Simulation summary

PBEsol predicts that Al2PAs in P-4m2 has a m_e* of 0.29 m₀.
PBE gives GeSi5N8 in I-4 ((100)-plane biaxial strain: +0.75%) a cell length c of 6.634 angstrom, a crystallographic density D_x of 3.811 g/cm³, a mean nearest-neighbour distance of 1.761 angstrom, a minimum first-shell distance around Si of 1.743 angstrom, a longest Si bond length in the first coordination shell of 1.779 angstrom and a lattice strain Δd/d_0 of the (100) planes of -0.767 %.
PBEsol gives tungsten molybdenum oxide (WMo3O8) in Cmmm a near-Fermi-level density of states (DOS, window half-width ≈ 0.4 eV) of 0.288 states/eV per atom.
PBEsol gives LaMnGa2 intermetallic in P4/mmm ((001) plane strained biaxially by +2.4%, remaining dimensions unchanged) a magnetic moment per atom of 0.8 μ_B/atom.
HSE06 gives GeSi2O6 in C222 a calculated minimum direct band gap of 6.388 eV.
PBEsol predicts that epsilon-Cu3Sn in Pmmn ((001)-plane biaxial strain: +2.4%) has an average volume per atom of 14 Å³/atom. Measurements on unstrained Cu3Sn (Pmmn) find a volume of 14.05 Å³/atom (diffraction).
MACE-MPA-0 (machine-learned potential) predicts that geikielite (MgTiO3) in R-3 has an E_form of -3.1 eV/atom. When it is measured, the formation enthalpy is -1570 kJ/mol (298 K, Kubaschewski's thermochemical tables).
PBEsol predicts that WTi2 in I4/mmm (-0.75% biaxial strain in the (001) plane) has an average volume per atom of 16 Å³/atom.